tantalum vanadium tungsten oxide (TaV2WO8) (Cmm2) by RPBE (remark: not the ground state; doubtful: it includes the strain energy of another functional's geometry) => formation energy -2.33 eV/atom
Au3Ag2Sn intermetallic (C2/m) by AM05 => formation energy -0.05 eV/atom
sodium phosphide (NaP) (P4/mmm) by PET-OMat-S (machine-learned potential) => formation energy -0.06 eV/atom
indium phosphide (InP) (P6_3/mmc) by PET-OMAD-S (machine-learned potential) => formation energy 0.04 eV/atom [expt.: InP (F-43m): formation enthalpy = -75 kJ/mol (298 K, thermochemical tables)]
GeBiInTe4 (I-4m2) by r²SCAN+rVV10 (remark: doubtful: it includes the strain energy of another functional's geometry) => formation energy -0.10 eV/atom
calcium titanium chromium oxide (CaTi2CrO7) (P2_1/m) by PBE+U => formation energy -3.10 eV/atom
Ru2Al9 (P21/c) by r²SCAN+rVV10 (remark: doubtful: it includes the strain energy of another functional's geometry) => formation energy -0.36 eV/atom
AlN (Fm-3m) by DFT-LDA (remark: doubtful: it includes the strain energy of another functional's geometry) => formation energy -1.68 eV/atom [expt.: AlN (P63mc): formation enthalpy = -318 kJ/mol (298.15 K)]